Computed values

Within PBEsol, tetragonal CrPd2Ni (space group No. 119) is found to have a mass density of 10.33 g/cc, an average nearest-neighbor distance ⟨d_NN⟩ of 2.618 Å, a cell parameter a of 3.703 Å, a unit-cell edge length c of 7.583 Å and a mean bond length between the Pd site and its 12 nearest neighbours of 2.639 Å.
rock-salt hafnium nitride (space group No. 225) was studied in r2SCAN, where its E_f equals -2.0 eV per atom. When it is measured, the formation enthalpy is -88.2 kcal/mol (B1, 298 K).
Ni3AgCu2Al2 (space group Pmmm) was studied in LDA, where its electronic DOS in a window of about ±0.2 eV centered on the Fermi energy equals 0.348 states/eV per atom.
tetragonal TiCo4Ge3 (space group No. 139) was studied in AM05, where its calculated bandgap equals 0.0 eV.
Within r2SCAN, orthorhombic MoPtAl (space group No. 65) is found to have an E_f of -0.4 eV per atom.
Within HSE06, tetragonal USn3 (space group No. 123) is found to have a V/N of 26 Å^3/atom. When USn3 (Pm-3m) is measured, the volume is 24.38 Å³/atom (diffraction).
orthorhombic CsPbBr3 (space group Pnma) was studied in r2SCAN, where its cell parameter a equals 9.851 Å, its cell parameter along the b axis equals 4.610 Å, its unit-cell edge length c equals 16.94 Å, its mass density equals 5.006 g/cc, its average nearest-neighbor distance ⟨d_NN⟩ equals 3.117 Å and its minimum distance from Pb to its nearest neighbors equals 2.867 Å. As measured, it has a = 5.874 Å (perovskite, on the paper's own axes) and a density of 4.87 g/cm³ (orthorhombic, 300 K).
Within DD-r²SCANH, hexagonal barium oxide (space group No. 186) is found to have a calculated bandgap of 4.6 eV. In experiments on BaO (phase not stated), the band gap is 3.98 eV (2 K, direct, at X).
hexagonal V2MoSe6 (space group No. 187) (+1% strain applied along the [11-20] axis) was studied in r²SCAN+rVV10 (remark: doubtful: the gap is so narrow that the bands may be crossed or inverted), where its calculated bandgap equals 0.1 eV.
Within rSCAN, CrB-type NbB (space group Cmcm) is found to have a V/N of 11 Å^3/atom. Measurements on it find a volume of 11.39 Å³/atom (diffraction).
Within HSEsol, tetragonal CrHfF6 (space group No. 139) (moments aligned ferromagnetically) is found to have a total magnetic moment per atom of 0.5 μB/atom.
Within PET-MAD-S 1.6+D3(BJ) (machine-learned potential), hexagonal Sb2Si3S9 (space group No. 176) (-2% biaxial strain parallel to (0001)) is found to have a strain energy E_s of 3.681 meV atom⁻¹ and a mean in-plane stress σ_∥ (positive = tensile) of -1.171 GPa.
Within vdW-DF-C09, orthorhombic La2FePdGe4 (space group No. 38) (moments aligned ferromagnetically) is found to have a total magnetic moment per atom of 0.2 μB/atom.
Within rev-vdW-DF2, tetragonal Li2BeSnSe4 (space group No. 82) is found to have a reciprocal of the direction-averaged inverse hole effective mass of 0.511 mₑ.
tetragonal Ta7Mo (space group No. 123) (+2% biaxial strain parallel to (001)) was studied in r2SCAN (remark: doubtful), where its strain energy E_s equals 9.886 meV atom⁻¹.
trigonal CaBeNH (space group No. 156) was studied in SevenNet-0 (machine-learned potential), where its V/N equals 10 Å^3/atom.
cubic Ba2UCoS6 (space group No. 225) was studied in PBEsol, where its min. optical phonon freq. at Γ (imag. as negative) equals -52.68 cm⁻¹.
tetragonal Cr2Co3 (space group No. 139) (external pressure of 20 GPa) was studied in MS-PBEl, where its calculated bandgap equals 0.0 eV.
monoclinic mercurous azide (space group No. 14) was studied in vdW-DF-cx, where its V/N equals 16 Å^3/atom.
Within HSE06, orthorhombic Zn6SSe2Te3 (space group No. 25) is found to have a V/N of 25 Å^3/atom.
monoclinic MgCuF6 (space group No. 12) was studied in SevenNet-0 (machine-learned potential) (remark: doubtful: it relaxed to a cell whose proportions differ from the given one's by over 8%), where its E_f equals -1.8 eV per atom.
Within PBEsol, hexagonal Sr2NiCuAs2 (space group No. 187) is found to have an E_f of -0.8 eV per atom.
Within r2SCAN, monoclinic ordered Ge0.75Si0.25 (space group No. 12) (+1% strain applied along the [100] axis) is found to have a reciprocal of the direction-averaged inverse hole effective mass of 0.107 mₑ.
Within mTASK, monoclinic Rb2SnSeTe (space group No. 11) is found to have an average electron effective mass of 0.44 mₑ.